Simulation summary

At the PET-OMat-S (machine-learned potential) level, Al<sub>7</sub>PAs<sub>6</sub> (space group R3m) (-1.2% uniaxial strain along [0001]) shows a mean atomic volume of 23.0 Å³ per atom.
At the SevenNet-l3i5 (machine-learned potential) level, Li2TiTa (space group Pmm2) shows a mean atomic volume of 17.3 Å³ per atom.
At the DFT (PBE) level, V<sub>4</sub>HCl (space group P-1) shows a mean atomic volume of 12.1 Å³ per atom.
At the DFT (PBE) level, LaYTa<sub>2</sub>O<sub>8</sub> (space group P2) (-0.5% uniaxial strain along [010]) shows a mean atomic volume of 13.3 Å³ per atom.
According to Vashishta (force field), silica (SiO<sub>2</sub>) (space group P1) (+0.5% biaxial strain in the (001) plane) has a mean atomic volume of 17.0 Å³ per atom. Measurements on unstrained SiO2 (P1) find a volume of 14.74 Å³/atom (diffraction).
According to r²SCAN+rVV10, hexagonal diamond Si (space group P63/mmc) has a mean atomic volume of 20.1 Å³ per atom. Experiment gives Si (Fd-3m) a volume of 20.02 Å³/atom (298 K, diffraction).
According to PET-OMat-S (machine-learned potential), In4NPAs2 (space group Pm) (Pm order with 46% unlike pairs) has a mean atomic volume of 25.0 Å³ per atom.
According to PET-OMAD-S (machine-learned potential), Ti<sub>2</sub>VC<sub>3</sub> (space group Immm) (+0.5% biaxial strain in the (100) plane) has a mean atomic volume of 9.5 Å³ per atom.
At the rigid-ion Morse (force field) level, GeSi<sub>3</sub>O<sub>8</sub> (space group Immm) (+0.75% biaxial strain in the (001) plane) shows a mean atomic volume of 8.7 Å³ per atom.
At the DFT (PBEsol) level, calcium manganite (CaMnO<sub>3</sub>) (space group I4/mcm) shows a mean atomic volume of 10.1 Å³ per atom.
At the CHGNet 0.3.0 (machine-learned potential) level, gamma′-NbCo<sub>3</sub> shows a mean atomic volume of 12.2 Å³ per atom.
According to DFT (PBE), Sn<sub>2</sub>GeSiO<sub>8</sub> (space group P2/m) (+1.5% biaxial strain in the (001) plane) has a mean atomic volume of 10.8 Å³ per atom.